Calculated properties

PBEsol gives YIn3N4 (R-3m) (on the lattice of YSc3N4) a theoretical band gap of 1.17 eV.
PBEsol predicts that GeTiO3 (Pm-3m) has a formation energy of -2.05 eV per atom.
PBEsol predicts that Ge3N4 (germanium nitride) (I-43d) has a volume of 11.3 Å³ per atom.
PBE gives CsCl-type MnHg (Pm-3m) a volume of 18.1 Å³ per atom. As measured, it has a volume of 18.21 Å³/atom (diffraction).
PBEsol gives cubic sodium hexafluoroarsenate (Fm-3m) (cell parameters taken from NaPF6) a mean electron effective mass of 0.91 electron masses.
PBEsol gives RuCu intermetallic (P3m1) a theoretical band gap of 0.00 eV.
SCAN gives PbSiGe6 (Amm2) (-0.8% uniaxial strain along [010]) (remark: doubtful: the k-mesh, or the interpolation on it, may be too coarse) a density of states within about 0.2 eV of the Fermi level of 0.063 states/eV per atom.
PBE gives Cd2ZnS2Se (Imm2) a volume of 25.3 Å³ per atom.
LDA gives RuRh intermetallic (C2) ((010)-plane biaxial strain: +1%, cell clamped out of plane) a density of states within about 0.2 eV of the Fermi level of 1.007 states/eV per atom.
r2SCAN predicts that CoNiGeSi (Pmm2) (-1% biaxial strain parallel to (100)) has a volume of 11.8 Å³ per atom.
PET-OMat-S (machine-learned potential) gives A15 Nb3Pt (Pm-3n) (at 2 GPa) (remark: without LO-TO splitting) a highest zone-center phonon frequency of 298 cm⁻¹.
PET-MAD-S 1.6 (machine-learned potential) gives SiO2 (silica) (P6_222) ([0001] axis strained uniaxially by -2.25%) a volume of 13.6 Å³ per atom. Measurements on unstrained SiO2 (P6222) find a volume of 13.23 Å³/atom (diffraction).
PBEsol predicts that Ag2InScO4 (P-3m1) (-1% biaxial strain in the (0001) plane) has an energy relative to the unstrained cell of 2.196 meV/atom and a mean in-plane stress, positive in tension of -2.228 GPa.
LDA predicts that MgIn2GeO6 (P-6m2) (at a pressure of 8 GPa) has a change in volume of -4.151 %.
PBE gives TiSnSi2O8 (Pmmn) a volume of 9.8 Å³ per atom.
PBEsol gives Co3Ag3Sn2 intermetallic (R-3m) a theoretical band gap of 0.00 eV.
PBE+D3(BJ) gives Te (tellurium) (Pm-3m) a density of states within about 0.4 eV of the Fermi level of 0.554 states/eV per atom.
PET-OMAD-S (machine-learned potential) gives BaHfAg2Sb4 (barium hafnium silver antimonide) (P4mm) an elastic constant C44 of 30.08 GPa.
PET-OMat-S (machine-learned potential) gives Co2Ag3Cu11 (P3m1) a formation energy of 0.15 eV per atom.
LDA predicts that LiCdF3 (Pm-3m) (remark: without LO-TO splitting) has a highest zone-center phonon frequency of 649 cm⁻¹.
HSEsol predicts that a sheet of GaSe (+1.6% uniaxial strain along a shortest lattice vector) has a theoretical smallest direct gap of 2.940 eV.
LDA gives WNbSe3Te (P3m1) (+1% biaxial strain parallel to (0001)) a density of states within about 0.2 eV of the Fermi level of 0.512 states/eV per atom.
RPBE predicts that CuAu-ordered GaAlN2 (P-4m2) (remark: doubtful: it includes the strain energy of another functional's geometry) has an energy relative to the Cm structure of 8.97 meV/atom.
GFN1-xTB (tight binding) predicts that face-centered cubic iridium has a volume of 15.3 Å³ per atom. Measurements on it find a volume of 14.15 Å³/atom (diffraction).